BrCl3K4 (space group R-3m) was studied in PBE+D3, where its calculated electronic band gap equals 4.44 eV.

Si2TaZr (space group R-3m) (-1% biaxial strain in the (0001) plane) was studied in WC (remark: doubtful: it includes the strain energy of another functional's geometry), where its E_strain equals 1.544 meV per atom.

CdHg4Te5 (space group I-4m2) was studied in PW91, where its mean atomic volume equals 36.6 Å³/atom.

Ge2Se3Sn (space group Cm) (+1.5% shear strain between [001] and [010]) was studied in DFT-PBEsol, where its E_strain equals 0.100 meV per atom and its tangential stress equals 0.104 GPa.

Within DFT-PBE, CGe3Si3Sn (space group Amm2) (-2% uniaxial strain along [010]) is found to have a calculated electronic band gap of 0.00 eV.

GeSi3 (space group R3m) (+1.2% biaxial strain in the (0001) plane) was studied in DFT-PBEsol, where its E_strain equals 3.710 meV per atom and its average in-plane normal stress (+ tensile, − compressive) equals 2.362 GPa.

Within MACE-MPA-0 (machine-learned potential), CaP6 (space group Pm-3m) is found to have a mean atomic volume of 24.8 Å³/atom.

alpha-AlLiO2 (-0.75% biaxial strain in the (0001) plane) was studied in DFT-PBEsol, where its softest optical mode frequency at q = 0 (negative if unstable) equals 263.6 cm⁻¹, its mean clamped-ion dielectric constant equals 3.101, its polarization-averaged long-wavelength refractive index equals 1.761 and its ne − no equals -0.049. Measurements on unstrained AlLiO2 (phase not stated) find a refractive index of 1.624 (at 589 nm, in the basal plane).

Within DFT-PBEsol, GaP3Sb2 (space group Imm2) is found to have a softest optical mode frequency at q = 0 (negative if unstable) of 66.52 cm⁻¹.

layered hexagonal AlN (started as P63/mmc) was studied in DFT-PBEsol (remark: without LO-TO splitting), where its top zone-centre optical mode equals 688 cm⁻¹. Experiment gives AlN (F-43m) a highest zone-centre phonon of 646 cm⁻¹ (film, infrared spectroscopic ellipsometry).

Within rigid-ion Morse (force field), MgO4Zn3 (space group I-42m) is found to have a mean atomic volume of 11.8 Å³/atom.

Within rev-vdW-DF2, VWS3Se (space group P3m1) (on the lattice of NbWS3Se) is found to have a mean nearest-neighbour distance of 2.429 angstrom and a ⟨d⟩ from the V site to its 6 NNs of 2.389 angstrom.

Cu2Hg (space group P-3m1) was studied in DFT (LDA) (remark: doubtful), where its average electron speed at the Fermi level equals 9.881 10⁵ m/s.

CuAu-ordered Ga2AsP (space group P-4m2) (+1% biaxial strain in the (001) plane) was studied in DFT-PBEsol, where its mean atomic volume equals 22.0 Å³/atom.

Within DFT-PBE, O6Pb2TiZr (space group R3m) (remark: doubtful: it includes the strain energy of another functional's geometry) is found to have a ΔEf of -2.39 eV per atom.

wurtzite AlP (space group P6_3mc) was studied in PBE+D3, where its mean atomic volume equals 20.5 Å³/atom.

Within hybrid DFT (HSE06), a 2D form of BrCdFeP (remark: not the ground state) is found to have a maximum local spin moment of 3.026 Bohr magnetons.

wurtzite GaN (space group P63mc) was studied in DFT (LDA), where its modulus of rigidity (Hill average) equals 106.0 GPa, its Young's modulus (Voigt–Reuss–Hill average) equals 273.0 GPa, its elastic stiffness coefficient c11 equals 370.1 GPa, its elastic stiffness coefficient c12 equals 156.5 GPa and its elastic stiffness coefficient c13 equals 120.1 GPa. In the lab, it shows a shear modulus of 123 GPa (isotropic average of measured elastic constants), a Young's modulus of 323 GPa (single crystal, 298 K), a C11 of 390 GPa (298 K), a C12 of 145 GPa (wurtzite, single crystal, bulk) and a C13 of 110 GPa (wurtzite, 298 K).

Within DFT-PBEsol, AgAsSe2 (space group R-3m) (at 1 GPa) is found to have an electronic density of states near the Fermi level (within about 0.2 eV) of 0.162 states/eV per atom and an average electron speed at the Fermi level of 5.212 10⁵ m/s.

Within PET-OMAD-S (machine-learned potential), Al3As2P (space group Imm2) (+1% uniaxial strain along [010]) is found to have an E_strain of 0.680 meV per atom and a uniaxial tensile stress (negative in compression) of 0.986 GPa.

Within DFT-PBE, ZnCd5Te6 (space group P31m) is found to have a hole conductivity effective mass (directional harmonic mean) of 0.197 m_e.

BAl3AsSb3 (space group R3m) was studied in SevenNet-l3i5 (machine-learned potential), where its mean atomic volume equals 25.7 Å³/atom.

MnPtNi2 (space group Cmmm) was studied in DFT-PBEsol (remark: not the ground state), where its magnetic moment per atom equals 1.26 Bohr magnetons per atom.

Within PBE0, AlN2Sc (space group P3m1) is found to have a calculated electronic band gap of 4.98 eV.

Within DFT-PBE, In6PAs3Sb2 (space group P3m1) (+2.4% biaxial strain in the (0001) plane, other dimensions held) is found to have an electronic density of states near the Fermi level (within about 0.4 eV) of 0.516 states/eV per atom, an E_strain of 10.49 meV per atom and an average in-plane normal stress (+ tensile, − compressive) of 2.677 GPa.

orthorhombic CMo2 was studied in CHGNet 0.3.0 (machine-learned potential) (remark: without LO-TO splitting), where its top zone-centre optical mode equals 537 cm⁻¹.

CuO (space group P63/mmc) (+1% biaxial strain in the (0001) plane) was studied in PBE+D3(BJ), where its calculated electronic band gap equals 0.00 eV.

LiCO2 (space group P21/c) was studied in DFT-PBEsol, where its hole conductivity effective mass (directional harmonic mean) equals 1.756 m_e.

Within LDA (VWN), BrCrS (space group Pmmn) (-1.6% uniaxial strain along [001]) is found to have a maximum local spin moment of 2.777 Bohr magnetons. In the lab, BrCrS (Pmmn) shows an ordered moment of 3.09 μB (for Cr, at 1.8 K, by neutron diffraction, on a powder).

Within DFT-PBE, BIN2Sr2 (space group R-3m) is found to have a mean atomic volume of 23.8 Å³/atom. In the lab, BIN2Sr2 (P21/m) shows a volume of 23.97 Å³/atom (diffraction).

Within DFT-PBE, a 2D form of HfSSe3Sn is found to have an electronic density of states near the Fermi level (within about 0.2 eV) of 0.182 states/eV per atom.

Within DFT (r2SCAN), GaSb is found to have a modulus of rigidity (Hill average) of 34.77 GPa, a Young's modulus (Voigt–Reuss–Hill average) of 85.74 GPa, an elastic stiffness coefficient c11 of 86.50 GPa, an elastic stiffness coefficient c12 of 36.97 GPa and an elastic stiffness coefficient c44 of 43.66 GPa. Experimentally, it has a shear modulus of 34 GPa (polycrystal, 298 K), a Young's modulus of 76 GPa (cubic, 298 K), a C11 of 88.39 GPa (298 K, ultrasonic wave velocities), a C12 of 40.33 GPa (298 K, ultrasonic wave velocities) and a C44 of 43.16 GPa (298 K, ultrasonic wave velocities).